| formula | symmetry | system | functional | volume per atom [Å^3/atom] | experimental value |
|---|---|---|---|---|---|
| BNbO4 | F-43m | +1% biaxial strain in the (001) plane | r²SCAN | 18.4 | unstrained BNbO4 (I41/amd): volume 8.81 Å³/atom (diffraction) |
| V2Au | C2/m | - | MS0 | 14.4 | - |
| sodium metathioantimonite | C2/c, no. 15 | - | PET-MAD-S 1.6 (machine-learned potential) | 24.2 | NaSbS2 (P-1): volume 23.95 Å³/atom (diffraction) |
| NiSn | P63/mmc | - | PET-OMat-S (machine-learned potential) | 17.4 | volume 18.18 Å³/atom (diffraction) |
| GaHf2N | R3m, no. 160 | at 10 GPa | MACE-MPA-0 (machine-learned potential) | 14.6 | - |
| CIn4N2O | I-42m, no. 121 | - | r²SCAN | 16.1 | - |
| dehydroxylated pyrophyllite (Al2Si4O11) | P-1 | - | HSE06+D3(BJ) | 12.7 | volume 13.06 Å³/atom (diffraction) |
| Mo3N2Zr | Amm2, no. 38 | - | r²SCAN | 13.2 | - |
| ordered MgS0.5Te0.5 | P3m1, no. 156 | - | GAM | 28.8 | - |
| KLaSe2 | P63/mmc, no. 194 | - | LDA | 30.3 | - |
| As2InZn | P2/m, no. 10 | - | HSE | 21.7 | - |
| B4HfY | Immm, no. 71 | - | SevenNet-0 (machine-learned potential) | 10.9 | - |